DFT results

| crystal | symmetry | case | theory | remark | result | observed |
|---|---|---|---|---|---|---|
| L12 Cu3Au | - | ε_biax = -1.6% in the (001) plane | BLYP | - | density of states N(E) averaged over approximately E_F ± 0.2 eV 0.285 states/eV per atom; energy difference ΔE with respect to the unstrained lattice 1.888 meV atom⁻¹; mean in-plane normal stress in the tension-positive convention -1.631 GPa | - |
| HfSi4C5 | I-4m2 | - | PBEsol | - | ρ_calc 5.142 g/cm^3; average nearest-neighbor distance 1.923 Å; length of lattice vector a 3.161 Å; ⟨d_NN⟩ (Hf site, 4-fold coordination) 2.114 Å | - |
| Co2OS | P-6m2 | at 2.5 GPa | PW91 | doubtful | density of states N(E) averaged over approximately E_F ± 0.2 eV 0.561 states/eV per atom | - |
| Ge3Si3N8 | Pm | uniaxial [001] strain of +0.5% | rev-vdW-DF2 | - | harmonic mean of the directional hole effective masses 1.250 m0 | - |
| AgRb2Sb | Cmcm | ε_biax = +1.6% in the (100) plane | PET-OMat-S (machine-learned potential) | - | atomic volume 40.7 Å³ per atom | - |
| Ni2CoRuSi8 | P2/m | ε_biax = +1.2% in the (001) plane | PBE | - | computed E_g 0.00 eV | - |
| GeSi2O6 | C222 | - | vdW-DF-cx | - | atomic volume 14.7 Å³ per atom | - |
| MoWO6 | P2_1/m | ε_biax = +3% in the (001) plane | rev-vdW-DF2 | - | harmonic mean of the directional hole effective masses 1.918 m0; mean in-plane normal stress in the tension-positive convention 7.298 GPa | - |
| Co | Fm-3m | - | PBEsol | - | Debye temperature derived from elastic moduli 531.0 K | Debye temperature 410 K (cubic) |
| Pd6Ge2Si | P-6 | ε_biax = +0.5% in the (0001) plane | r²SCAN | - | density of states N(E) averaged over approximately E_F ± 0.2 eV 0.208 states/eV per atom | - |
| Sn2Ag | P6/mmm | - | AM05 | - | density of states N(E) averaged over approximately E_F ± 0.2 eV 0.439 states/eV per atom | - |
| Li2Ba2CS | P-6m2 | - | PET-MAD-S 1.6 (machine-learned potential) | - | lowest zone-center optical phonon frequency (negative if imaginary) 52.55 cm^-1 | - |
| Ba4As3 | I-43d | - | PBEsol | doubtful | density of states N(E) averaged over approximately E_F ± 0.4 eV 0.659 states/eV per atom | - |
| NiAs-type MgTe | - | ε_biax = +2% in the (10-10) plane | GW (G₀W₀@PBE) | - | computed E_g (direct) 2.916 eV | unstrained MgTe (F-43m): band gap 3.6 eV |
| LuLaO3 | P3m1 | -2.4% equibiaxial strain in (0001), other strain components zero | SevenNet-0 (machine-learned potential) | without LO-TO splitting | highest Γ-point phonon frequency 530 cm^-1 | - |
| MoSSe | P-6m2 | - | PBE+D3(BJ) | - | length of lattice vector a 3.210 Å; c lattice constant 12.40 Å; ρ_calc 6.211 g/cm^3; average nearest-neighbor distance 2.464 Å; smallest first-neighbour distance of selenium 2.515 Å; first-shell Se bond distance (max.) 2.515 Å | - |